{"compound": "K2LiInAs2", "space_group": "No. 64", "method": "TM", "theoretical bandgap energy [eV]": 0.80}
{"compound": "YNb2B6", "space_group": "No. 191", "method": "GGA-PBEsol", "theoretical bandgap energy [eV]": 0.00}
{"compound": "Sc4Pd2CuIn", "space_group": "R-3m", "system": "(10-10) surface, 5.4 Å film", "method": "HSE06", "theoretical bandgap energy [eV]": 0.00}
{"compound": "ordered PbS0.25Se0.75", "space_group": "No. 12", "method": "HISS", "theoretical bandgap energy [eV]": 0.95}
{"compound": "Ag6ZrSnSe8", "space_group": "No. 38", "method": "r²SCAN", "theoretical bandgap energy [eV]": 0.00}
{"compound": "CuClI", "space_group": "No. 2", "method": "HSE06", "theoretical bandgap energy [eV]": 0.00}
{"compound": "Na5AgAs2", "space_group": "No. 12", "method": "M06-HF", "theoretical bandgap energy [eV]": 4.68}
{"compound": "CaNiSi3", "space_group": "No. 107", "system": "(100) surface plane, thickness t = 6.1 Å", "method": "HSE06", "theoretical bandgap energy [eV]": 0.00}
{"compound": "perovskite NaOsO3", "method": "r2SCAN+rVV10", "theoretical bandgap energy [eV]": 0.00, "measured": "band gap = 0.1 eV (extrapolated to 0 K, by optical conductivity)"}
{"compound": "Co2Ni8Zn", "space_group": "No. 12", "method": "GGA-PBEsol", "theoretical bandgap energy [eV]": 0.00}
{"compound": "MgI2", "space_group": "No. 156", "system": "sheet, 2-layer", "method": "GW (G₀W₀@r2SCAN)", "theoretical bandgap energy [eV]": 6.00}
{"compound": "Cs2AuMnBr6", "space_group": "No. 139", "system": "(100) surface plane, thickness t = 3.9 Å", "method": "HSE06", "theoretical bandgap energy [eV]": 1.59}
{"compound": "Fe5Si", "space_group": "Cmmm", "system": "(010) surface, 5.9 Å film", "method": "GGA-PBEsol", "theoretical bandgap energy [eV]": 0.00}
{"compound": "CoIrGeSi3", "space_group": "No. 8", "method": "HSE06", "theoretical bandgap energy [eV]": 0.00}
{"compound": "ScSnO2", "space_group": "No. 166", "method": "MS1", "theoretical bandgap energy [eV]": 0.00}
{"compound": "Nb2SiSSe", "space_group": "No. 156", "method": "LDA", "theoretical bandgap energy [eV]": 0.00}
{"compound": "PdAu12In6", "space_group": "No. 148", "method": "r²SCAN", "theoretical bandgap energy [eV]": 0.00}
{"compound": "Cs4RhO4", "space_group": "C2/m", "method": "HSE06", "theoretical bandgap energy [eV]": 2.41}
{"compound": "MgCd3SeTe3", "space_group": "P3m1", "system": "(11-20) surface, 6.8 Å film", "method": "HSE06", "theoretical bandgap energy [eV]": 2.67}
{"compound": "Rh2ZnGe", "space_group": "No. 225", "method": "HSE06", "theoretical bandgap energy [eV]": 0.00}
{"compound": "Cd2OSe", "space_group": "No. 62", "system": "(100) surface plane, thickness t = 6.0 Å", "method": "r2SCAN+D4", "theoretical bandgap energy [eV]": 0.77}
{"compound": "W2RuNi", "system": "(100) film, about 8 Å thick ({110} on the underlying tetragonal axes), with Ir for the outermost Ni", "method": "HSE06", "theoretical bandgap energy [eV]": 0.00}
{"compound": "AgCl", "space_group": "No. 160", "system": "(11-20) surface plane, thickness t = 4.2 Å", "method": "HISS", "theoretical bandgap energy [eV]": 4.10, "measured": "bulk AgCl (Fm-3m): band gap = 3.33 eV (approximate)"}
{"compound": "ZrCo2Ni4", "space_group": "I4/mmm", "system": "(101) surface, 7.3 Å film", "method": "r²SCAN", "theoretical bandgap energy [eV]": 0.00}
{"compound": "TiWP2", "space_group": "No. 164", "method": "HSEsol", "theoretical bandgap energy [eV]": 0.00}
{"compound": "Zr6C3O2", "space_group": "No. 12", "system": "(110) surface plane, thickness t = 9.4 Å", "method": "LDA", "theoretical bandgap energy [eV]": 0.00}
{"compound": "Mg2GeO4", "space_group": "No. 70", "system": "(001) surface plane, thickness t = 13.5 Å", "method": "HISS", "theoretical bandgap energy [eV]": 5.60, "measured": "Mg2GeO4 (spinel, Fd-3m): optical gap = 5.1 eV (film, spectroscopic ellipsometry)"}
{"compound": "IrPt", "space_group": "No. 166", "system": "(10-11) surface plane, thickness t = 7.1 Å", "method": "GGA-PBEsol", "theoretical bandgap energy [eV]": 0.00}
{"compound": "ordered Sn0.4Ge0.6Te", "space_group": "No. 8", "system": "(010) surface plane, thickness t = 6.4 Å", "method": "HSE06", "theoretical bandgap energy [eV]": 0.57}
{"compound": "HfSn2PtSe8", "space_group": "Cm", "system": "sheet, 2 layers", "method": "rev-vdW-DF2", "theoretical bandgap energy [eV]": 0.55}
{"compound": "NaHgPS4", "space_group": "No. 82", "system": "(100) surface plane, thickness t = 9.5 Å", "method": "HSE06", "remark": "doubtful: the cells may differ in a second way, such as a distortion that only some of them made, so their differences needn't come from the stated change", "theoretical bandgap energy [eV]": 3.52}
{"compound": "ScCoGe", "system": "(10-10) film, ca. 11 Å thick, in the ordered crystal's own setting, outermost Sc sites occupied by Hf", "method": "HSE06", "theoretical bandgap energy [eV]": 0.00}